{"formula": "HfZrSe10", "sg": "Amm2", "case": "-3.6% biaxial strain in the (001) plane, other dimensions held", "xc": "HSE06+D3(BJ)", "total energy per atom referenced to zero strain [meV atom⁻¹]": 31.16, "average in-plane stress (tensile positive) [GPa]": -6.079}
{"formula": "γ-nitrogen (N)", "xc": "sX-LDA", "calculated minimum direct band gap [eV]": 9.114, "lab value": "N2 (Pa-3): optical gap 8.5 eV (film, 6 K, VUV absorption)"}